When unstrained AgReO4 (I41/a) is measured, the volume is 14.18 Å³/atom (297 K, diffraction). When scheelite-type silver perrhenate ((100)-plane biaxial strain: +3.6%) is calculated with DFT-PBEsol, the volume is 14 Å³/atom.
We ran DFT (r2SCAN) on rhombohedral SrNb3C6 (R3m) (remark: doubtful: it includes the strain energy of another functional's geometry) and found that its formation energy is 0.0 eV/atom.
We ran HSE06@PBE on a sheet of ordered W0.5Mo0.5S2 (in-plane strain: +0.5%, biaxial) and found that its ionization energy is 6.0 eV.
When InGaZnO4 (R3m) (-1.5% uniaxial strain along [0001]) is calculated with DFT-PBEsol, the energy relative to the unstrained cell is 1.509 meV/atom and the uniaxial stress, positive in tension is -2.616 GPa.
When a sheet of SnPtSe4 (+1.5% biaxial strain in its plane) is calculated with DFT-PBE, the mean distance to the nearest neighbour is 2.582 Å, the height between the outermost atoms is 2.971 Å, the shortest distance from Se to its first shell of neighbours is 2.546 Å and the longest distance from Se to its first shell of neighbours is 2.753 Å.
We ran GFN1-xTB (tight binding) on a sheet of platinum diselenide (PtSe2) (uniaxially strained in-plane by +2.4%, normal to a shortest lattice vector, remaining dimensions unchanged) (remark: doubtful) and found that its mean electron effective mass is 0.46 m_e.
We ran DFT (r2SCAN) on Sc5In2N7 (R-3m) (+2.25% biaxial strain in the (0001) plane) and found that its hole mass (harmonic mean over directions) is 0.587 m_e.
When hexagonal boron phosphide (BP) (P-6m2) ((0001)-plane biaxial strain: +2%) is calculated with DFT (LDA) (remark: doubtful), the hole mass (harmonic mean over directions) is 0.305 m_e.
We ran DFT (r2SCAN) on HfTiN (Pmn21) (-0.8% uniaxial strain along [010]) and found that its density of states within about 0.2 eV of the Fermi level is 0.433 states/eV per atom, its energy relative to the unstrained cell is 0.315 meV/atom and its uniaxial stress, positive in tension is -1.081 GPa.
As measured, GeO2 (phase not stated) at ambient pressure has a density of 4.28 g/cm³. We ran DFT-PBEsol on tetragonal germanium dioxide (GeO2) (P41212) (at p = 4 GPa) and found that its density is 4.606 g/cm³.
We ran EAM (force field) on W3Mo4 (Fmmm) (-0.8% biaxial strain in the (001) plane) and found that its volume is 16 Å³/atom.
When tetragonal Pb2HfTaO6 (P4/mmm) is calculated with DFT-PBEsol, the density is 10.66 g/cm³, the mean distance to the nearest neighbour is 2.188 Å, the lattice constant a is 4.079 Å, the lattice constant c is 8.144 Å and the mean distance from the Ta site to its 6 nearest neighbours is 2.022 Å.
Experiment gives CaBi2 (Cmcm) a volume of 30.82 Å³/atom (diffraction). We ran DFT (r2SCAN) on orthorhombic CaBi2 (Cmcm) and found that its volume is 31 Å³/atom.
We ran DFT-PBEsol on InGa3O6 (Cm) and found that its volume is 11 Å³/atom.
When tetragonal CsTi2P2 (I4/mmm) (cell parameters taken from CsMn2P2) is calculated with SCAN, the density of states within about 0.2 eV of the Fermi level is 0.723 states/eV per atom.
Experimentally, unstrained GeZrO4 (I41/a) has a volume of 10.41 Å³/atom (diffraction). We ran rigid-ion Morse (force field) on monoclinic GeZrO4 (P21/m) (+1% axial strain in the [010] direction) (remark: doubtful: it relaxed to a cell whose proportions differ from the given one's by over 8%) and found that its volume is 12 Å³/atom.
When rhombohedral MgFeO3 (R-3) ((0001)-plane biaxial strain: -2%) is calculated with SevenNet-l3i5 (machine-learned potential), the energy relative to the unstrained cell is 4.658 meV/atom and the mean in-plane stress, positive in tension is -1.789 GPa.
When monoclinic PtPdGeSi (P21/m) (biaxially strained by +1% in the (001) plane, cell otherwise fixed) is calculated with DFT-PBE, the density of states within about 0.2 eV of the Fermi level is 0.287 states/eV per atom, the energy relative to the unstrained cell is 2.902 meV/atom and the mean in-plane stress, positive in tension is 3.000 GPa.
When a sheet of zinc aluminum telluride (ZnAl2Te4) is calculated with RPBE, the calculated band gap is 0.0 eV.
When NdMo6Se8 (R-3) is calculated with PET-OMat-S (machine-learned potential), the formation energy is -0.7 eV/atom.
We ran GFN1-xTB (tight binding) on monoclinic Ti5HfCN5 (Cm) (+1% strain along [100], no Poisson relaxation) and found that its energy relative to the unstrained cell is 1.365 meV/atom and its uniaxial stress, positive in tension is 3.488 GPa.
When rhombohedral TiCrC2 (R-3m) is calculated with MACE-MPA-0 (machine-learned potential), the elastic constant C44 is 198.1 GPa, the Poisson's ratio (Hill average) is 0.247, the longitudinal speed of sound in a polycrystal is 9.303 km/s, the transverse speed of sound in a polycrystal is 5.389 km/s and the elastic Debye temperature is 859.1 K.
As measured, VPd3 (I4/mmm) has a volume of 14.34 Å³/atom (diffraction). When L12 VPd3 is calculated with RPBE (remark: not the ground state), the volume is 15 Å³/atom.
When a sheet of Bi2InSb3Se9 is calculated with revPBE (remark: doubtful), the electron affinity is 4.5 eV.
When tetragonal zirconia is calculated with GLLB-SC (remark: doubtful), the hole mass (harmonic mean over directions) is 1.712 m_e.
We ran PET-MAD-S 1.6 (machine-learned potential) on trigonal ordered Ga0.5Al0.5P (P3m1) (-1.6% axial strain in the [0001] direction) (remark: without LO-TO splitting) and found that its highest zone-center phonon frequency is 438 cm-1.
When tetragonal RhCo3Ni4Al8 (P4/mmm) is calculated with DFT (r2SCAN), the volume is 12 Å³/atom.
We ran MACE-MPA-0 (machine-learned potential) on tetragonal TiVO4 (I-4m2) (-1.2% axial strain in the [001] direction) and found that its energy relative to the unstrained cell is 0.551 meV/atom and its uniaxial stress, positive in tension is -1.275 GPa.
When trigonal ordered ScTa0.5Nb0.5N2 (P3m1) (P3m1-ordered, unlike-pair fraction 20%) is calculated with DFT-PBE, the density is 7.898 g/cm³ and the mean distance to the nearest neighbour is 2.198 Å.
We ran DFT-PBE on monoclinic SnGe3HfSiN8 (Pm) (+0.75% axial strain in the [100] direction) and found that its lattice constant a is 8.235 Å, its lattice constant b is 3.192 Å, its lattice constant c is 8.391 Å, its density is 5.638 g/cm³, its mean distance to the nearest neighbour is 1.864 Å and its shortest distance from Ge to its first shell of neighbours is 1.851 Å.
In the lab, ZrTiO4 (Pbcn) shows a formation enthalpy of -2024.1 kJ/mol, or -3.4964 eV/atom (298 K). When tetragonal ordered Zr0.5Ti0.5O2 (P-4m2) is calculated with MACE-MPA-0 (machine-learned potential), the formation energy is -3.2 eV/atom.
When orthorhombic ordered Ge0.3Si0.7 (Imm2) ((001)-plane biaxial strain: -1.6%) is calculated with PET-MAD-S 1.6 (machine-learned potential), the energy relative to the unstrained cell is 4.850 meV/atom and the mean in-plane stress, positive in tension is -2.373 GPa.